Simulation summary

| compound | space group | theory | result | experiment |
|---|---|---|---|---|
| Nb2O3Br3 | C2 | HSE06 hybrid DFT | theoretical minimum direct band gap 1.70 eV | - |
| AuAg$_3$Se$_2$ | #67 | HSE06 hybrid DFT | theoretical minimum direct band gap 1.58 eV; crystal density 6.76 g cm⁻³; energy relative to competing phases 11 meV atom⁻¹ | AuAg3Se2 (I4132): band gap 0.9 eV (powder, diffuse reflectance); AuAg3Se2 (fischesserite, I4132): density 9.1 g/cm³ (X-ray density) |